Computed values

In experiments on CrVO4 (Cmcm), the ordered moment is 2.1 μB (powder, for Cr, 4.2 K, low-resolution neutron diffraction). With DFT-HSE06, we obtain for α-MnMoO4-type CrVO4 (space group C2/m) a highest spin magnetic moment among all atomic sites of 2.826 Bohr magnetons.
Measurements on Kr (solid, Fm-3m) find a refractive index of 1.346 (at 546.1 nm, solid at the triple point). Calculations on cubic krypton (space group Fm3̄m) with QSGW yield an optical absorption threshold at 10 per micron of 12.73 eV, a power reflection coefficient at 589 nm of 2.249 %, a refractive index n (λ = 589 nm) of 1.353, an absorption index k at 589 nm of 0.000, a refractive index n (λ = 193 nm) of 1.393 and an absorption index k at 193 nm of 0.000.
With DFT-r2SCAN, we obtain for tetragonal Ru₈Ta (space group I4/mmm) a cell volume per atom of 14.1 Å³/atom.
With DFT-HSE06, we obtain for W2RhNi8 (space group C2/m) a mean density of states in a window of roughly ±0.4 eV centred on E_F of 0.574 states/eV per atom.
With rVV10, we obtain for hexagonal VMoS₂Se₂ (space group P6̄m2) a frequency of the lowest Γ-point optical mode (negative values denote imaginary frequencies) of 28.31 1/cm.
Calculations on rock-salt niobium monocarbide (space group Fm3̄m) (under +3.38% shear between [110] and [001]) with DFT-r2SCAN yield a mean nearest-neighbor separation of 2.241 Å, a shortest C nearest-neighbour distance of 2.241 Å and a distance from carbon to the furthest atom in its first coordination sphere of 2.241 Å.
With GFN1-xTB (tight binding), we obtain for monoclinic BiZrPt₁₆ (space group C2/m) (remark: without LO-TO splitting) a maximum zone-center phonon frequency (no LO-TO splitting) of 159 1/cm.
With AM05, we obtain for tetragonal Cr₂La₃N₆ (space group I4/mmm) (spin-restricted) a mean density of states in a window of roughly ±0.4 eV centred on E_F of 0.666 states/eV per atom.
Calculations on hexagonal In₃Ni₂Ti₃ (space group P6̄2m) with SevenNet-0 (machine-learned potential) yield a formation energy per atom of -0.33 eV per atom.
Calculations on rhombohedral tristrontium dibismuthide (space group R3̄) with PET-MAD-S 1.6 (machine-learned potential) yield a compression modulus of 26 GPa.
With LAK, we obtain for monoclinic BiIn₂LaSe₄ (space group P2/m) a harmonic average of the effective mass of holes over crystal directions of 0.402 mₑ and a median energy of optical transitions of 3.394 eV.
With DFT-PBEsol, we obtain for trigonal AlGa₄BAs₆ (space group P3m1) a cell volume per atom of 21.2 Å³/atom.
Calculations on tetragonal GaRu₈ (space group I4/mmm) with HSEsol yield a mean density of states in a window of roughly ±0.2 eV centred on E_F of 0.517 states/eV per atom.
Calculations on tetragonal MgRbAs (space group P4/nmm) with DFT-HSE06 yield a theoretical lowest direct band-gap energy E_dir of 1.839 eV, a Voigt–Reuss–Hill shear modulus of 17.66 GPa, an isotropic Young's modulus in the Voigt–Reuss–Hill (VRH) scheme of 42.85 GPa, an elastic tensor component C11 of 66.18 GPa, an elastic tensor component C12 of 8.66 GPa and an elastic tensor component C13 of 13.76 GPa.
With DFT-r2SCAN, we obtain for orthorhombic Ni₂Ru₂WNb (space group Imm2) a theoretical electronic band gap of 0.00 eV.
With SCAN0, we obtain for orthorhombic CdPbSe₂ (space group Pmc2₁) a theoretical lowest direct band-gap energy E_dir of 3.192 eV and a median energy of optical transitions of 5.746 eV.
With Hartree-Fock, we obtain for rhombohedral Ag₃Na₃As₂ (space group R3̄m) (lattice fixed to that of Na₃Ag₃Sb₂) a median energy of optical transitions of 8.199 eV.
Calculations on rhombohedral Zn₂SbMn₃O₈ (space group R3̄m) with DFT-r2SCAN (remark: not the ground state) yield a cell volume per atom of 11.6 Å³/atom.
With vdW-DF2, we obtain for monoclinic SnFeLaBaO₆ (space group Pc) (ferromagnetic (001) planes stacked antiferromagnetically) (remark: doubtful: it includes the strain energy of another functional's geometry) a total energy with respect to the ferromagnetically initialised solution of -63.65 meV per Fe atom.
Calculations on triclinic C₁₈H₄F₄N₄S₄ (space group P1̄) (P = 2 GPa) with r2SCAN+D3(BJ) yield a harmonic average of the effective mass of holes over crystal directions of 0.552 mₑ.
Experimentally, Co2Y (Fd-3m) has a volume of 15.65 Å³/atom (diffraction). Calculations on C15 Co₂Y with DFT-PBEsol yield a cell volume per atom of 14.6 Å³/atom.
With r2SCAN+rVV10, we obtain for monoclinic NiVCl₄I₂ (space group C2/m) an average of the 4 shortest interatomic distances from the Ni site of 2.340 Å.
Calculations on rhombohedral SnMg₆SSe₆ (space group R3m) with DFT-PBEsol yield a cell volume per atom of 20.8 Å³/atom.
With PBEsol+SOC, we obtain for orthorhombic Pt₂Co (space group Immm) (UUDD spin arrangement) a mean density of states in a window of roughly ±0.4 eV centred on E_F of 1.456 states/eV per atom, a highest spin magnetic moment among all atomic sites of 1.739 Bohr magnetons, a maximum on-site orbital magnetic moment (absolute value) of 0.053 Bohr magnetons and an E − E(parallel-spin start) of 111.5 meV per Co atom.
Calculations on tetragonal AlZn₃La (space group I4mm) (+1.6% strain along the [110] axis, no transverse cell relaxation) with PET-OMat-S (machine-learned potential) yield a strain energy of 1.646 meV per atom and a tension-positive uniaxial stress of 1.611 GPa.
With CHGNet 0.3.0 (machine-learned potential), we obtain for MnNb2O6 (space group P42/mnm) (remark: without LO-TO splitting) a maximum zone-center phonon frequency (no LO-TO splitting) of 774 1/cm.
With SG4, we obtain for Mg2SnS4 (space group I-42m) a compression modulus of 27 GPa.
Calculations on cubic SnRhZrLi (space group F4̄3m) with MACE-MPA-0 (machine-learned potential) (remark: without LO-TO splitting) yield a maximum zone-center phonon frequency (no LO-TO splitting) of 419 1/cm.
With PET-MAD-S 1.6 (machine-learned potential), we obtain for trigonal MoTaCN (space group P3m1) (P3m1 ordering, 19% unlike pairs) a compression modulus of 286 GPa.
With DFT-r2SCAN, we obtain for trigonal W₂VSe₄Te₂ (space group P3m1) (lattice fixed to that of TaW₂Se₄Te₂) a magnetization M of 0.11 μB/atom.
With DFT-PBEsol, we obtain for L21 AlRu₂Ti a mean density of states in a window of roughly ±0.2 eV centred on E_F of 0.911 states/eV per atom, a mean Fermi velocity ⟨v_F⟩ of 3.393 10⁵ m/s, a Voigt–Reuss–Hill shear modulus of 100.8 GPa, an isotropic Young's modulus in the Voigt–Reuss–Hill (VRH) scheme of 263.6 GPa, an elastic tensor component C11 of 360.1 GPa and an elastic tensor component C12 of 163.1 GPa.
With DFT-r2SCAN, we obtain for rhombohedral CuCo₃Nb₂ (space group R3̄m) (+1% biaxial strain parallel to (101̄0)) a c-axis lattice parameter of 11.57 Å, a density ρ of 9.195 g/cm3, a mean nearest-neighbor separation of 2.503 Å, a shortest Nb nearest-neighbour distance of 2.762 Å, a distance from niobium to the furthest atom in its first coordination sphere of 2.936 Å and a (101̄0) out-of-plane strain of -0.733 %.